Within PBEsol, half-Heusler TiIrSb ([110] axis strained uniaxially by -1.2%) is found to have a calculated minimum direct energy gap of 1.671 eV. Experimentally, unstrained TiIrSb (F-43m) has a smallest direct gap of 2.4 eV (powder, diffuse reflectance). Within PET-MAD-S 1.6 (machine-learned potential), ScRu2P2 in I4/mmm is found to have a c44 of 85.17 GPa, a polycrystalline Poisson's ratio ν (Hill average) of 0.250, a longitudinal wave speed cL in a polycrystal of 6.479 km/s, a transverse elastic wave velocity in the polycrystal of 3.739 km/s and a Debye temperature (elastic) of 505.4 K. Sr5Sb2OTe in P4/mmm (on the lattice of Ba5Sb2OTe) was studied in HSE06, where its calculated minimum direct energy gap equals 1.618 eV. Within HLE17, MgZn3O4 in Cmmm (-2.4% uniaxial strain along [100]) is found to have a calculated energy band gap of 2.65 eV. When MgZn3O4 (alloy, P63mc) is measured, the band gap is 3.83 eV (film, optical absorption).